{"compound": "ordered W₀.₇₅Mo₀.₂₅Si₂", "space_group": "Cmmm", "method": "MACE-MPA-0 (machine-learned potential)", "lowest Γ-point phonon frequency excluding acoustic modes (imaginary reported as negative) [cm-1]": 110.3}
{"compound": "TiO2(B)", "space_group": "C2/m", "system": "(110) surface, 3.6 Å film", "method": "RPBE", "EA [eV]": 4.03, "experimental value": "TiO2 (phase not stated): electron affinity = 4.8 eV (single crystal, (110) face, derived from measured work function minus bulk Fermi level depth, UPS and conductivity)"}
{"compound": "InAl2P2As", "space_group": "Imm2", "method": "HSE06@PBE", "calculated band-gap energy [eV]": 1.88}
{"compound": "NbZrHfS₆", "space_group": "P3m1", "system": "neutral zirconium-on-niobium antisite defect, 36-atom simulation cell", "method": "r2SCAN+D3(BJ)", "mean outward NN displacement Δr around the defect [angstrom]": 0.053, "maximum change in position of a host atom [angstrom]": 0.055}
{"compound": "ZrTiO4", "space_group": "P21/m", "system": "(010) surface, 3.6 Å film", "method": "DFT (PBEsol)", "surface energy [J/m^2]": 0.56}
{"compound": "NiAs-type palladium monoantimonide (10-10) surface", "system": "slab thickness = 7.0 Å", "method": "PET-MAD-S 1.6 (machine-learned potential)", "surface energy [J/m^2]": 0.72}
{"compound": "Os₂CsO₆", "space_group": "I4₁/amd", "system": "rubidium-on-cesium substitution, 1 out of 4", "method": "DFT (PBE)", "density of states N(E) averaged over approximately EF ± 0.4 eV [states/eV per atom]": 0.608}
{"compound": "GaLi₂PTe", "space_group": "P4/mmm", "system": "silicon-on-gallium substitution, 25% Si-doped", "method": "r2SCAN+D3(BJ)", "remark": "doubtful", "density of states N(E) averaged over approximately EF ± 0.4 eV [states/eV per atom]": 0.268}
{"compound": "ordered In₀.₂₅Ga₀.₂₅Al₀.₅N", "space_group": "Cm", "system": "neutral gallium vacancy defect (site 1 of 2), 32-atom simulation cell, with respect to the elemental phases", "method": "SevenNet-0+D3(BJ) (machine-learned potential)", "E_f [eV]": 7.48}
{"compound": "BAlAsSb (11-20) surface", "space_group": "P3m1", "system": "slab thickness = 3.8 Å", "method": "DFT (PBEsol)", "surface energy [J/m^2]": 0.23}
{"compound": "SnHfGeSiO₈", "space_group": "Imm2", "method": "hybrid DFT (HSE06)", "calculated band-gap energy [eV]": 3.82}
{"compound": "zinc-blende InP", "space_group": "F-43m", "system": "(110) surface, 8.4 Å film", "method": "DFT (PBE)", "ionization energy [eV]": 5.25, "experimental value": "ionisation energy = 5.69 eV ((110) face, photoelectric threshold)"}
{"compound": "Fe₃Mn", "space_group": "C2/m", "method": "DFT-LDA", "density of states N(E) averaged over approximately EF ± 0.2 eV [states/eV per atom]": 1.633, "⟨vF⟩ [10⁵ m/s]": 2.948}
{"compound": "Ga3PAsSb", "space_group": "Imm2", "system": "(100) surface, 10.1 Å film", "method": "DFT-LDA", "surface energy [J/m^2]": 0.76}
{"compound": "HfPbS₃ (010) surface", "space_group": "Pnma", "system": "slab thickness = 3.8 Å", "method": "hybrid DFT (HSE06)", "calculated band-gap energy [eV]": 3.27}
{"compound": "Fe₂Mn (10-10) surface", "space_group": "P-3m1", "system": "slab thickness = 6.8 Å", "method": "DFT (r2SCAN)", "remark": "doubtful: it includes the strain energy of another functional's geometry", "surface energy [J/m^2]": 2.32}
{"compound": "Sr2AlInSn2", "space_group": "P63mc", "method": "DFT (PBEsol)", "enthalpy of mixing ΔH_mix from the P63/mmc end members SrInSn and SrAlSn [meV/atom]": 7.837}
{"compound": "ordered Ni₃Ge₀.₅Si₀.₅", "space_group": "P4/mmm", "system": "aluminum-on-nickel substitution (next to 8 Ni and 4 Si), 16.7% Al-doped", "method": "DFT (PBE)", "density of states N(E) averaged over approximately EF ± 0.4 eV [states/eV per atom]": 0.650}
{"compound": "silicon(IV) selenide (110) surface", "space_group": "I-42d", "system": "slab thickness = 6.0 Å", "method": "PBE0@PBE", "ionization energy [eV]": 7.19}
{"compound": "Ru₅Si₃ (100) surface", "space_group": "Pbam", "system": "slab thickness = 7.8 Å", "method": "DFT-LDA", "density of states N(E) averaged over approximately EF ± 0.2 eV [states/eV per atom]": 0.862}
{"compound": "Ge₃Sc₂Se₃Te₃", "space_group": "P-1", "system": "arsenic-on-selenium substitution (6-fold site), 1 out of 9", "method": "MACE-MPA-0 (machine-learned potential)", "substitution energy E_sub [eV]": 0.65}
{"compound": "ScGe₂SbS₅", "space_group": "P3m1", "system": "two-dimensional crystal, 1L nanosheet", "method": "DFT (r2SCAN)", "remark": "doubtful", "EA [eV]": 5.59}
{"compound": "Al₂GaN₃", "space_group": "R3", "system": "tin-on-gallium substitution (site 1 of 2), 1 out of 8", "method": "DFT (PBE)", "remark": "doubtful", "net spin magnetic moment per cell [μB]": 0.480, "largest single-site spin moment (m_max) [μB]": 0.087}
{"compound": "orthorhombic strontium zirconium trioxide (001) surface", "space_group": "Pnma", "system": "slab thickness = 11.5 Å", "method": "DFT (PBE)", "calculated band-gap energy [eV]": 3.75}